Computed values

Within HSE06 hybrid DFT, K2CuAs (space group Cmcm) is found to have a calculated E_gap of 1.76 eV.

Zn2AlO2N (space group Cmc21) was studied in HSE06 hybrid DFT, where its calculated E_gap equals 3.34 eV.

Within HSE06+D3, InSe2 (space group C2/m) is found to have a calculated E_gap of 0.91 eV.

As measured, Cu2GeS3 (Cc) has a band gap of 1.59 eV (exciton photoluminescence). copper germanium sulfide (space group Cmc2_1) was studied in HSE06 hybrid DFT, where its calculated E_gap equals 1.65 eV.

Within HSE06 hybrid DFT, Ag2BeSnSe4 (space group I-42m) is found to have a calculated E_gap of 0.77 eV.

Within HSE06 hybrid DFT, SeTeW (space group P-3m1) is found to have a calculated E_gap of 1.17 eV.

Within r2SCAN meta-GGA, MoTaTi (space group P4/nmm) is found to have a calculated E_gap of 0.00 eV.

Within r2SCAN meta-GGA, NaCdSbS3 (space group C2/c) is found to have a calculated E_gap of 1.92 eV.

Within DD-RSH-CAM with spin-orbit coupling, AlBaGaO4 (space group C2) is found to have a calculated E_gap of 7.46 eV.

NdS2 (space group P21/c) was studied in r2SCAN+rVV10 (remark: 4f levels left out), where its calculated E_gap equals 0.58 eV.

AsDyTe (space group Pnma) (start: HSE06) was studied in GW (G0W0@HSE06) (remark: 4f levels left out), where its calculated E_gap equals 0.69 eV.

lithium strontium orthosilicate (space group P3_121) was studied in r2SCAN meta-GGA, where its calculated E_gap equals 5.36 eV.

Within HSE06 hybrid DFT, CuInMg2Se4 (space group I-42m) is found to have a calculated E_gap of 1.86 eV.

Within HSE06 hybrid DFT, Ca2PI (space group R-3m) is found to have a calculated E_gap of 2.42 eV.

Within r2SCANh, Al2InSb3 (space group Cc) is found to have a calculated E_gap of 1.76 eV.

Mg2Na3S6Sb (space group C2/m) was studied in G0W0 with spin-orbit coupling, where its calculated E_gap equals 2.58 eV.

Within HSE06+D3, Cu2Se3 (space group Fdd2) is found to have a calculated E_gap of 0.00 eV.

In the lab, CaSnO3 (Pnma) shows a band gap of 4.6 eV (powder, diffuse reflectance). Within HSE06 hybrid DFT, orthorhombic calcium tin oxide is found to have a calculated E_gap of 4.19 eV.

cubic perovskite barium metasilicate (space group Pm-3m) was studied in HSE06 hybrid DFT, where its calculated E_gap equals 3.15 eV.

Within r2SCAN+U, wolframite-type manganese molybdate is found to have a calculated E_gap of 1.80 eV.

Within r2SCAN meta-GGA, AgBi2Y (space group P4/nmm) is found to have a calculated E_gap of 0.00 eV.

Within HSE06 hybrid DFT, BiBr2NdO2 (space group P4/nmm) (remark: 4f levels left out) is found to have a calculated E_gap of 3.19 eV.

Within HSE06 hybrid DFT, Ag2Ga2Te3Se (space group C2) is found to have a calculated E_gap of 1.26 eV.

Measurements on BaSnO3 (Pm-3m) find a band gap of 3.1 eV (perovskite). cubic BaSnO3 (space group Pm-3m) was studied in evGW0, where its calculated E_gap equals 3.52 eV.